Calculated properties

(101)-oriented Hf4MoGe3 surface in No. 140, d_slab = 9.3 Å | HSE06 | calculated band gap Eg 0.0 eV
Ba3IrC3N3 in No. 176 | r²SCAN | calculated band gap Eg 0.7 eV
In6Ga4As5P3Sb2 in No. 8 | r²SCAN | calculated band gap Eg 0.0 eV
(010)-oriented Li2TiO3 surface in No. 15, d_slab = 4.3 Å | HSEsol | calculated band gap Eg 3.8 eV
La2Fe3 in No. 164 | LDA | calculated band gap Eg 0.0 eV
Ti5Si in R32, (10-10) surface, 8.6 Å film | HSE06 | calculated band gap Eg 0.0 eV
(010)-oriented TaNb2Mo2Si10 surface in No. 69, d_slab = 8.0 Å | HSE06 | calculated band gap Eg 0.0 eV
(110)-oriented Mg4In2N surface in No. 141, d_slab = 4.6 Å | LDA | calculated band gap Eg 0.0 eV
ScNbO4 in C2/c, (010) surface, 10.5 Å film | HSE06 (remark: doubtful: the cells may differ in a second way, such as a distortion that only some of them made, so their differences needn't come from the stated change) | calculated band gap Eg 5.0 eV [experiment: ScNbO4 (P2/c): optical gap = 4.8 eV (from a fit with excitons, not a Tauc plot, at room temperature, by diffuse reflectance, on a powder)]
Rb3HCl2, slab model of the (11-20) surface, ~9 Å slab cut parallel to {110} of the cubic parent structure, with Cs occupying the outermost Rb sites | HSEsol | calculated band gap Eg 3.6 eV
(11-20)-oriented LuScO2 surface in No. 166, d_slab = 3.5 Å | r2SCAN+rVV10 | calculated band gap Eg 0.0 eV
(11-20)-oriented Zr3NbAl2C2 surface in No. 156, d_slab = 6.5 Å | HSE06 | calculated band gap Eg 0.0 eV
(110)-oriented PbSnO3 surface in No. 12, d_slab = 12.7 Å | WC | calculated band gap Eg 2.0 eV [experiment: bulk PbSnO3 (Fd-3m): band gap = 2.8 eV (powder, UV-vis diffuse reflectance)]
Cd3Zn3S2TeSe3 in No. 6 | PBEsol | calculated band gap Eg 0.7 eV
SrCa2N2 in P-3m1, (11-20) surface, 7.9 Å film | mBEEF | calculated band gap Eg 0.8 eV
WPt4 in I4/m | r²SCAN | calculated band gap Eg 0.0 eV